Zn3(HPO4)(SeO3)2·H2O (P-1): calculated and measured properties

Volume. In the lab it is 11.59 Å³/atom (293 K, diffraction). Calculations give 11.57 Å³/atom with r2SCAN meta-GGA.